Computed values

- NaLiTaNbO6 [R3, No. 146]: SevenNet-l3i5 (machine-learned potential) V/N 11.9 Å^3/atom
- L12 NbCo3 [Pm-3m, No. 221], at 7.5 GPa: RPBE V/N 11.8 Å^3/atom
- cubic antiperovskite Ca3NBi: r²SCAN V/N 23.5 Å^3/atom; vs measured: volume = 23.36 Å³/atom (diffraction)
- NaI [Fm-3m], at 4 GPa: SevenNet-0 (machine-learned potential) V/N 28.7 Å^3/atom; vs measured: NaI (Fm-3m) at ambient pressure: volume = 33.90 Å³/atom (diffraction)
- Pb7Ge3Sn4 [R3m, No. 160], at 1.5 GPa: GGA-PBEsol V/N 33.9 Å^3/atom
- LiAg3Pd2H4 [Amm2], +1% uniaxial strain along [100]: PET-MAD-S 1.6 (machine-learned potential) V/N 11.2 Å^3/atom
- MnFe2Ni9 [P4/mmm, No. 123], (001) in-plane biaxial strain of +0.75%: MEAM (force field) V/N 11.3 Å^3/atom
- Pb2HfZrO6 [P4/mmm, No. 123], at 8 GPa: DFT-LDA V/N 13.2 Å^3/atom
- Fe6TeSe5 [R3, No. 146], at 4 GPa: r²SCAN V/N 17.4 Å^3/atom
- cubic WO3, (001) in-plane biaxial strain of +1%: PET-OMAD-S (machine-learned potential) V/N 14.0 Å^3/atom; vs measured: unstrained WO3 (P21/c): volume = 13.22 Å³/atom (diffraction)
- GaAl2Cl9 [P-3m1, No. 164]: GGA-PBE V/N 26.4 Å^3/atom
- Sn2ZnF6 [Immm, No. 71]: GGA-PBEsol V/N 14.8 Å^3/atom
- Sc3Zn2InO8 [Cm, No. 8], (010) in-plane biaxial strain of +0.5%: MACE-MPA-0 (machine-learned potential) V/N 12.9 Å^3/atom
- NaTaS3 [Cc], at 2 GPa: GGA-PBEsol V/N 19.8 Å^3/atom
- GaAlB2N4 [Amm2, No. 38], +2% uniaxial deformation along [100]: r²SCAN V/N 8.4 Å^3/atom
- Be3ZnS3Se [R3m, No. 160]: PBE+D3 V/N 16.2 Å^3/atom
- CuAu-ordered Ga2SbAs [P-4m2, No. 115], (100) in-plane biaxial strain of +0.75%: PW91 V/N 27.6 Å^3/atom
- PbF2 [Fm-3m, No. 225], (001) in-plane biaxial strain of -1.2%: GGA-PBEsol V/N 16.5 Å^3/atom; vs measured: unstrained PbF2 (Fm-3m): volume = 17.46 Å³/atom (diffraction)
- KBiTi2O6 [I-42m, No. 121]: SevenNet-0 (machine-learned potential) V/N 12.1 Å^3/atom
- Ga4AlAs5 [R3m, No. 160]: PET-OMAD-S (machine-learned potential) V/N 22.8 Å^3/atom
- ZrSiC2 [P63mc, No. 186], at 6 GPa: GGA-PBE V/N 13.0 Å^3/atom
- TaNbN2 [P3m1], at 20 GPa: PET-OMat-S (machine-learned potential) V/N 12.4 Å^3/atom
- CrB-type HfAl: r²SCAN V/N 18.7 Å^3/atom
- Ba2Hf2N3F3 [P-4m2, No. 115]: PET-MAD-S 1.6 (machine-learned potential) V/N 15.5 Å^3/atom